Simulation summary

DFT (r2SCAN) gives Cd3Sn in Pm-3m a lowest zone-center optical phonon frequency (negative if imaginary) of 43.45 cm^-1.
DFT (r2SCAN) gives NbO7Sn2Ta in No. 8 (+3% uniaxial strain along [001], other dimensions held) a strain energy of 4.206 meV per atom and a uniaxial stress (+ tensile, − compressive) of 3.056 GPa.
r2SCAN+D4 gives InGaSSe in R3m an electron band mass of 0.17 m₀.
PET-MAD-S 1.6 (machine-learned potential) gives ordered Rh2Al0.5Ga0.5Si2 in No. 12 a Hill shear modulus of 64.46 GPa, a VRH-averaged elastic modulus E of 171.7 GPa, an ω_max(Γ) of the simulation cell of 410.8 cm^-1, an alloy formation enthalpy from the P-3m1 parent compounds Rh2AlSi2 and Rh2GaSi2 of 1.061 meV per atom, a Hill-averaged Poisson ratio of 0.332 and a polycrystalline longitudinal sound velocity of 5.981 km s⁻¹.
DFT (r2SCAN) predicts that zinc blende BP in No. 216 (-0.8% uniaxial strain along [001]) has a strain energy of 0.785 meV per atom and a uniaxial stress (+ tensile, − compressive) of -2.691 GPa.
rev-vdW-DF2 gives LiScNiSi in F-43m a lowest zone-center optical phonon frequency (negative if imaginary) of 210.3 cm^-1.
r2SCANh gives ordered Mg0.6Zn0.4S in No. 12 a calculated minimum direct band gap of 2.539 eV.
DFT (PBEsol) gives BiNa3Se4 in No. 65 a compression modulus of 30 GPa.
hybrid DFT (HSE06) gives Al2Rh2Sn in No. 164 a volume per atom of 16.6 Å^3/atom.
LDA (VWN) gives Mo3S2Se4 in P-3m1 a D(E) averaged from about 0.2 eV below to about 0.2 eV above E_F of 0.447 states/eV per atom.
DFT (PBEsol) gives AlCoGe in No. 129 (-1% biaxial strain in the (110) plane) a volume per atom of 13.7 Å^3/atom.
DFT (r2SCAN) gives Co2GeNiSi in No. 187 (at 6 GPa) a volume change of -2.746 %.
DFT (PBEsol) predicts that Ag2Cl6Ti in No. 148 has a volume per atom of 22.7 Å^3/atom.
DFT (r2SCAN) predicts that AuRu in No. 129 (on the lattice of NiAu) has a lowest zone-center optical phonon frequency (negative if imaginary) of 124.2 cm^-1.
TM predicts that F6Li2Si in No. 162 has an electron band mass of 0.69 m₀.
CAM-B3LYP predicts that Hg2S5SeZn4 in No. 160 has a lowest zone-center optical phonon frequency (negative if imaginary) of 25.61 cm^-1.
HSEsol gives ordered Mg0.25Cd0.75Se0.25Te0.75 in No. 156 (+1.5% uniaxial strain along [11-20]) a volume per atom of 32.3 Å^3/atom.
DFT (r2SCAN) predicts that H6NaOsY in No. 216 (at 4 GPa) has an a-axis lattice constant of 6.914 Å, a mass per unit volume of 6.193 g/cm3, an average nearest-neighbor distance of 1.868 Å, a minimum first-shell coordination distance d_min of Os of 1.703 Å, a longest Os bond length in the first coordination shell of 1.703 Å and a volume change of -4.815 %.
DFT (PBEsol) gives antiperovskite Ca3OSn (-3% uniaxial strain along [111]) a strain energy of 8.076 meV per atom and a uniaxial stress (+ tensile, − compressive) of -3.932 GPa.
PET-OMAD-S+D3(BJ) (machine-learned potential) gives S4SeTeZn6 in No. 8 a volume per atom of 20.4 Å^3/atom.
GW (G0W0 from HSE06) gives CaMg2AsSb in P3m1 a calculated minimum direct band gap of 2.127 eV.
BEEF-vdW gives Al5NbNi4 in No. 123 a lowest zone-center optical phonon frequency (negative if imaginary) of 90.00 cm^-1.
DFT (PBEsol) gives CuMoTi2 in No. 123 a D(E) averaged from about 0.2 eV below to about 0.2 eV above E_F of 0.965 states/eV per atom, a Fermi velocity averaged over the Fermi surface of 3.233 10⁵ m/s, a Hill shear modulus of 47.46 GPa, a VRH-averaged elastic modulus E of 129.4 GPa, a single-crystal elastic constant C11 of 245.2 GPa and a single-crystal elastic constant C12 of 140.3 GPa.
DFT (PBEsol) gives Tl2Au2Se3S in Amm2 a D(E) averaged from about 0.2 eV below to about 0.2 eV above E_F of 0.115 states/eV per atom.
MACE-MPA-0+D3(BJ) (machine-learned potential) predicts that Cd2MgS6Zn3 in No. 8 (remark: without LO-TO splitting) has a maximum zone-center phonon frequency (no LO-TO splitting) of 368 cm^-1.
hybrid DFT (HSE06) gives Pd9Mg2Zn in P-3m1 a volume per atom of 15.1 Å^3/atom.
PET-OMat-S (machine-learned potential) predicts that Pd3Pt6Sc2Y in No. 12 has a compression modulus of 167 GPa.
DFT (r2SCAN) predicts that ordered In0.5Ga0.5P0.75As0.25 in No. 160 has a calculated band gap of 0.66 eV.
MACE-MPA-0 (machine-learned potential) predicts that NiAs-type NbS (+3% biaxial strain in the (10-10) plane, other dimensions held) has a strain energy of 42.87 meV per atom and a mean in-plane normal stress in the tension-positive convention of 12.77 GPa.
r2SCAN+D3(BJ) predicts that 4H-S2Sn (+2.25% shear strain between [1-100] and [0001]) has a calculated minimum direct band gap of 1.880 eV. As measured, unstrained S2Sn (P-3m1) has a smallest direct gap of 2.88 eV (optical measurement).
DFT (r2SCAN) predicts that SrMgZn2HF7 in Amm2 has an electron band mass of 0.74 m₀.
DFT (r2SCAN) gives Y4Lu2WO12 in P-1 an E_f of -3.63 eV per atom.